We ran DFT-PBEsol on B2 rhodium aluminide and found that its density is 8.215 g/cm³, its mean distance to the nearest neighbour is 2.574 Å, its lattice constant a is 2.972 Å and its mean distance from Rh to its 8 nearest neighbours is 2.574 Å. Experimentally, it has a density of 8.1 g/cm³ (X-ray) and a = 2.98 Å (CsCl type).
When antifluorite rubidium sulphide in Fm3̄m, cubic (uniaxial strain ∥ [001]: +1.5%) is calculated with DFT (r2SCAN), the density is 2.851 g/cm³, the mean distance to the nearest neighbour is 3.374 Å, the shortest distance from S to its first shell of neighbours is 3.374 Å, the longest distance from S to its first shell of neighbours is 3.374 Å and the mean transverse strain is -0.407 %. In experiments on unstrained Rb2S (cubic, Fm-3m), the density is 2.91 g/cm³ (298 K).
We ran DFT-PBEsol on Al₂InN₃ in I4̄m2, tetragonal and found that its density is 4.879 g/cm³, its mean distance to the nearest neighbour is 1.947 Å, its lattice constant a is 3.232 Å, its lattice constant c is 13.74 Å and its mean distance from the In site to its 4 nearest neighbours is 2.127 Å.
We ran DFT-PBEsol on Ru in Fm-3m (remark: doubtful) and found that its density is 12.55 g/cm³. In experiments on Ru (hexagonal, P63/mmc), the density is 12.3 g/cm³ (298 K).
We ran DFT-PBEsol on Mg₂Na in Cmcm, orthorhombic and found that its density is 1.557 g/cm³, its mean distance to the nearest neighbour is 3.177 Å, its lattice constant a is 9.852 Å, its lattice constant b is 5.863 Å, its lattice constant c is 5.287 Å and its mean distance from Na to its 12 nearest neighbours is 3.324 Å.
When GaSc₂N₃ in I4/mmm, tetragonal is calculated with DFT-PBEsol, the density is 5.233 g/cm³, the mean distance to the nearest neighbour is 2.151 Å, the lattice constant a is 3.122 Å, the lattice constant c is 13.13 Å and the mean distance from the Ga site to its 6 nearest neighbours is 2.190 Å.
We ran DFT-PBEsol on Rh₃Nb in Pm3̄m, cubic and found that its density is 11.74 g/cm³, its mean distance to the nearest neighbour is 2.718 Å, its lattice constant a is 3.844 Å and its mean distance from the Rh site to its 12 nearest neighbours is 2.718 Å. In the lab, it shows a = 3.865 Å (L1_2).
When Ga₂RuLi in Fm3̄m, cubic is calculated with DFT-PBEsol, the density is 7.692 g/cm³, the mean distance to the nearest neighbour is 2.589 Å, the lattice constant a is 5.978 Å and the mean distance from the Ru site to its 8 nearest neighbours is 2.589 Å. In the lab, it shows a = 6.077 Å (diffraction).
When NbW₂CN₂ in P3m1, trigonal is calculated with DFT-PBEsol, the density is 13.37 g/cm³, the mean distance to the nearest neighbour is 2.170 Å, the lattice constant a is 2.899 Å, the lattice constant c is 8.542 Å and the mean distance from the W site to its 6 nearest neighbours is 2.170 Å.
We ran DFT-PBEsol on cubic lanthanum dihydride (-1.5% isotropic strain within the (001) plane) and found that its density is 5.413 g/cm³, its mean distance to the nearest neighbour is 2.413 Å, its shortest distance from H to its first shell of neighbours is 2.413 Å, its longest distance from H to its first shell of neighbours is 2.413 Å and its strain normal to the (001) plane is 1.743 %. Measurements on unstrained LaH2 (fcc, Fm-3m) find a density of 5.14 g/cm³.
We ran DFT (r2SCAN) on omeiite (OsAs2) in Pnnm and found that its density is 11.02 g/cm³, its mean distance to the nearest neighbour is 2.456 Å, its lattice constant a is 5.423 Å, its lattice constant b is 6.210 Å, its lattice constant c is 3.042 Å and its mean distance from the Os site to its 6 nearest neighbours is 2.477 Å. When it is measured, the density is 11.19 g/cm³ (marcasite, from X-ray cell) and a = 5.406, b = 6.175, c = 2.994 Å (298 K, diffraction, on the paper's own axes).
When Ga2PAs in R-3m is calculated with DFT-PBEsol, the density is 5.800 g/cm³, the mean distance to the nearest neighbour is 2.568 Å, the lattice constant a is 3.637 Å, the lattice constant c is 18.40 Å and the mean distance from the Ga site to its 6 nearest neighbours is 2.601 Å.
When AlIn3 in Pm-3m is calculated with DFT-PBEsol, the density is 6.554 g/cm³, the mean distance to the nearest neighbour is 3.216 Å, the lattice constant a is 4.549 Å, the mean distance from Al to its 12 nearest neighbours is 3.216 Å and the mean distance from In to its 12 nearest neighbours is 3.216 Å.
We ran DFT-PBEsol on niobium tin carbide MAX phase and found that its density is 8.446 g/cm³, its mean distance to the nearest neighbour is 2.380 Å, its lattice constant a is 3.233 Å, its lattice constant c is 13.75 Å and its mean distance from the Sn site to its 6 nearest neighbours is 2.963 Å. When it is measured, the density is 8.4 g/cm³ (theoretical density from lattice parameters) and a = 3.241, c = 13.802 Å (211 MAX phase).
When Ru2AlSi in P4/mmm (1 + 1 superlattice) is calculated with DFT-PBEsol, the density is 8.438 g/cm³, the mean distance to the nearest neighbour is 2.522 Å, the lattice constant a is 2.929 Å, the lattice constant c is 5.900 Å, the mean distance from Al to its 8 nearest neighbours is 2.587 Å and the mean distance from Si to its 8 nearest neighbours is 2.500 Å.
We ran DFT-PBEsol on Sr3MgO4 in Pm-3m and found that its density is 4.702 g/cm³, its mean distance to the nearest neighbour is 2.493 Å, its lattice constant a is 4.987 Å, its mean distance from Sr to its 6 nearest neighbours is 2.493 Å and its mean distance from Mg to its 6 nearest neighbours is 2.493 Å.
When zinc-blende cadmium selenide (uniaxial strain ∥ [001]: -2.4%) is calculated with DFT-PBEsol, the density is 5.654 g/cm³, the mean distance to the nearest neighbour is 2.634 Å, the shortest distance from Se to its first shell of neighbours is 2.634 Å, the longest distance from Se to its first shell of neighbours is 2.634 Å and the mean transverse strain is 0.998 %. When unstrained CdSe (zincblende, F-43m) is measured, the density is 5.67 g/cm³.
We ran DFT-PBEsol on MgPd in P4/mmm, tetragonal and found that its density is 7.002 g/cm³, its mean distance to the nearest neighbour is 2.730 Å, its lattice constant a is 3.015 Å, its lattice constant c is 3.411 Å and its mean distance from the Mg site to its 12 nearest neighbours is 2.825 Å. In the lab, it shows a = 3.03 Å (CuAu I type (L1_0), primitive tetragonal cell).
When WZrSi₂ in P6̄m2, hexagonal is calculated with DFT (r2SCAN), the density is 7.935 g/cm³, the mean distance to the nearest neighbour is 2.459 Å, the lattice constant a is 3.897 Å, the lattice constant c is 5.270 Å and the mean distance from the Si site to its 7 nearest neighbours is 2.568 Å.
We ran DFT-PBEsol on PbPdHf in F4̄3m, cubic and found that its density is 12.70 g/cm³, its mean distance to the nearest neighbour is 2.755 Å, its lattice constant a is 6.361 Å and its mean distance from the Pb site to its 4 nearest neighbours is 2.755 Å.
When YGa2 in P6/mmm is calculated with DFT-PBEsol, the density is 6.258 g/cm³, the mean distance to the nearest neighbour is 2.649 Å, the lattice constant a is 4.164 Å, the lattice constant c is 4.035 Å and the mean distance from the Ga site to its 3 nearest neighbours is 2.404 Å. As measured, it has a = 4.211, c = 4.112 Å (diffraction).
When Al (aluminum) is calculated with DFT-PBEsol, the density is 2.777 g/cm³, the mean distance to the nearest neighbour is 2.836 Å, the lattice constant a is 4.011 Å and the mean distance from the Al site to its 12 nearest neighbours is 2.836 Å. As measured, Al (Fm-3m) has a density of 2702 kg/m³ (300 K) and a = 4.041 Å (fcc, 293 K).
We ran DFT-PBEsol on ordered AlSb₀.₇₅As₀.₂₅ in P4̄3m, cubic and found that its density is 4.117 g/cm³, its mean distance to the nearest neighbour is 2.567 Å, its lattice constant a is 6.046 Å, its mean distance from As to its 4 nearest neighbours is 2.514 Å and its mean distance from Sb to its 4 nearest neighbours is 2.655 Å.
We ran DFT-PBEsol on Na₂Rb in P3̄m1, trigonal and found that its density is 1.419 g/cm³, its mean distance to the nearest neighbour is 3.933 Å, its lattice constant a is 6.551 Å, its lattice constant c is 8.275 Å, its mean distance from Rb to its 8 nearest neighbours is 4.076 Å and its mean distance from Na to its 8 nearest neighbours is 4.044 Å.